Calculated properties

[DFT (PBE)] clinoenstatite-type magnesium metagermanate(001) surface, 7.6 Å slab: E_vac − E_CBM = 4.5 eV
[DFT (PBE)] rhombohedral ordered Ga0.4Al0.6As(11-20) surface (R3m, rhombohedral), 6.1 Å slab: E_vac − E_CBM = 4.9 eV
[DFT-LDA] reidite (ZrSiO4) (I41/a), (001) surface, 10.6 Å film: E_vac − E_CBM = 3.8 eV
[DFT (PBE)] AlBN2 (P3m1), (11-20) surface, 5.7 Å film: E_vac − E_CBM = 2.8 eV
[PBE+D3(BJ)] trigonal SnSSe (P3m1, trigonal), sheet, 4 ML (remark: doubtful): E_vac − E_CBM = 5.5 eV
[PBEsol+D3(BJ)] rock-salt calcium telluride(001) surface (Fm-3m, cubic), 18.9 Å slab: E_vac − E_CBM = 3.1 eV [lab value: CaTe (Fm-3m): electron affinity = 3.53 eV (temperature dependence of conductivity and thermionic emission)]
[DFT (PBE)] K2ClBr (P4/mmm), (110) surface, 9.8 Å film: E_vac − E_CBM = 1.5 eV
[HSE06 hybrid DFT] rhombohedral ordered Si0.5Ge0.25Sn0.25(11-20) surface (R3m, rhombohedral), H-terminated 10.3 Å slab: E_vac − E_CBM = 3.2 eV
[DFT (PBE)] cubic ZrPtGe(110) surface (F-43m, cubic), 8.7 Å slab: E_vac − E_CBM = 3.9 eV
[HSE06 hybrid DFT] Ga2NAs, (11-20) film, thickness ≈ 7 Å, indices referred to the ordered cell, P substituted for the outermost As: E_vac − E_CBM = 4.1 eV
[HSE06 hybrid DFT] Si6As5P, sheet (remark: doubtful): E_vac − E_CBM = 3.6 eV
[DFT-LDA] orthorhombic HfSnO4(100) surface (Cmmm, orthorhombic), 10.2 Å slab: E_vac − E_CBM = 6.5 eV
[PBEsol+D3] tetragonal germanium disulfide (GeS2) (P42/nmc, tetragonal), sheet, 4 ML: E_vac − E_CBM = 4.6 eV
[HSE06 hybrid DFT] rhombohedral ordered PbSe0.5Te0.5(11-20) surface (R-3m, rhombohedral), 4.4 Å slab: E_vac − E_CBM = 3.2 eV
[revTPSS] monoclinic ordered GeSe0.5Te0.5 (P21/m, monoclinic), sheet, 2 ML (remark: doubtful: the cells may differ in a second way, such as a distortion that only some of them made, so their differences needn't come from the stated change): E_vac − E_CBM = 3.8 eV
[DFT (PBE)] orthorhombic tantalum pentoxide (Ta2O5) (Pmmn, orthorhombic), (010) slab, 13.1 Å slab: E_vac − E_CBM = 4.6 eV [lab value: Ta2O5 (phase not stated): electron affinity = 3.3 eV]